DFT results

anatase TiO2 (I41/amd) (-2% biaxial strain in the (100) plane) was studied in r2SCAN (remark: without LO-TO splitting), where its highest-frequency Γ mode without LO–TO splitting equals 672 1/cm. When unstrained TiO2 (anatase, I41/amd) is measured, the highest zone-centre phonon is 639 cm⁻¹ (powder, Raman).
Within PET-OMat-S (machine-learned potential), spinel CdCr2S4 (Fd-3m) (remark: without LO-TO splitting) is found to have a highest-frequency Γ mode without LO–TO splitting of 371 1/cm. As measured, it has a highest zone-centre phonon of 396 cm⁻¹ (cubic spinel, single crystal, Raman scattering).
AlB2-type VB2 (-0.8% axial strain in the [1-100] direction) was studied in PBEsol (remark: without LO-TO splitting), where its highest-frequency Γ mode without LO–TO splitting equals 960 1/cm.
Within r2SCAN, Ge3Si5 (Cmm2) (-0.8% uniaxial strain along [010]) (remark: without LO-TO splitting) is found to have a highest-frequency Γ mode without LO–TO splitting of 492 1/cm.
alpha-BeO (+2% axial strain in the [11-20] direction) was studied in PBEsol (remark: without LO-TO splitting), where its highest-frequency Γ mode without LO–TO splitting equals 863 1/cm. When unstrained BeO (bromellite, P63mc) is measured, the highest zone-centre phonon is 1097 cm⁻¹ (Raman).
Within rev-vdW-DF2, WTiSeTe3 (P3m1) (at 2 gigapascals) (remark: without LO-TO splitting) is found to have a highest-frequency Γ mode without LO–TO splitting of 311 1/cm.
Hg6TeS2Se3 (Cm) was studied in PET-OMAD-S (machine-learned potential) (remark: without LO-TO splitting), where its highest-frequency Γ mode without LO–TO splitting equals 290 1/cm.
ordered GaP0.5As0.5 (P3m1) was studied in SevenNet-0 (machine-learned potential) (remark: without LO-TO splitting), where its highest-frequency Γ mode without LO–TO splitting equals 334 1/cm.
Within MACE-MPA-0 (machine-learned potential), Ag2Cu7Sn3 (P3m1) (remark: without LO-TO splitting) is found to have a highest-frequency Γ mode without LO–TO splitting of 177 1/cm.
Ga2NP (P-4m2) was studied in r2SCAN (remark: without LO-TO splitting), where its highest-frequency Γ mode without LO–TO splitting equals 505 1/cm.
Pb2ZrTiO6 (I4/m) was studied in MACE-MPA-0 (machine-learned potential) (remark: without LO-TO splitting), where its highest-frequency Γ mode without LO–TO splitting equals 750 1/cm.
Within PBEsol, cubic perovskite CsCdF3 (remark: without LO-TO splitting) is found to have a highest-frequency Γ mode without LO–TO splitting of 381 1/cm.